Computed values

| compound | symmetry | case | method | remark | result | experiment |
|---|---|---|---|---|---|---|
| Bi2ScSbSe2Te4 | - | neutral Te vacancy (next to 1 Sb and 2 Sc) in a sheet, 20-atom cell | PBE | - | VBM depth below vacuum 4.9 eV | - |
| BiSb3SeTe5 | - | freestanding sheet | PBE+D4+SOC | - | CBM depth below vacuum 4.6 eV | - |
| Ge2SSe | Pmc2_1 | freestanding sheet, thickness 1 layer | HSE06@PBE | - | computed Eg (direct) 1.808 eV | bulk Ge2SSe (alloy, Pnma): smallest direct gap = 1.38 eV (polarised absorption and photoreflectance) |
| ZnSiN2(11-20) | P3m1 | 7.6 Å thick film | HSEsol | - | VBM depth below vacuum 6.0 eV | - |
| CeOs4P12 | Im-3 | Ge substituting for P, 1 in 24 | LDA | - | substitution energy E_sub 1.4 eV | - |
| GeSi11 | P3m1 | point defect As(Ge), substituted fraction x = 1/4 | PBEsol | doubtful | net spin magnetization integrated over the cell 0.181 μ_B; maximum local spin moment 0.005 μ_B | - |
| CoB4 | Pnnm | - | SevenNet-0 (machine-learned potential) | - | formation energy per atom -0.2 eV per atom | - |
| AuCuSn2 | P-3m1 | - | PET-OMAD-S (machine-learned potential) | - | elastic stiffness constant C44 36.45 GPa | - |
| Ca4Si6BC | R3 | - | PBEsol | - | mean density of states in a window of roughly ±0.4 eV centred on EF 0.253 states/eV per atom | - |
| Cd3F2Br2Cl2 | Fmmm | - | optB88-vdW | - | average electron effective mass 0.30 m0 | - |
| GaS | R-3m | freestanding sheet, thickness 1 layer | HSE06 | - | computed energy gap 3.5 eV | GaS (3-layer polytype, R-3m): band gap = 2.55 eV (film, room-temperature photoluminescence) |
| zinc-blende AlP | F-43m | - | PBE0@PBE | - | computed Eg (direct) 4.618 eV | smallest direct gap = 3.6 eV (cubic, 4.2 K, at Γ point) |
| TiWAl(001) | Fmm2 | 7.0 Å thick film | PBEsol | - | electron work function 4.5 eV | - |
| YSc4Al2N7 | Cm | - | SevenNet-0 (machine-learned potential) | - | Hill-averaged shear modulus GH 106.5 GPa; Young's modulus E in the Hill approximation 269.8 GPa; highest Γ-point phonon frequency of the simulation cell 708.6 cm^-1; Poisson's ratio (Hill) 0.267; longitudinal acoustic velocity (polycrystalline average) 8.685 km s⁻¹; speed of sound (shear waves, polycrystal) 4.901 km s⁻¹ | - |
| Ga2PSb | R3m | neutral Ga vacancy (next to 3 P and 1 Sb), 32-atom cell, from the pure elements | PBEsol | doubtful | E_f 1.9 eV | - |
| Zn5SSe4 | R3m | (11-20) surface, 4.0 Å film | PBE | - | VBM depth below vacuum 5.9 eV | - |